Q: What does HSE06 hybrid DFT give for CuZn<sub>2</sub>GaS<sub>4</sub> (space group #121)?
A: The cell volume per atom is 19.5 A^3/atom.
Measurements on CuZn2GaS4 (I-42m) find a volume of 19.03 Å³/atom (299 K, diffraction).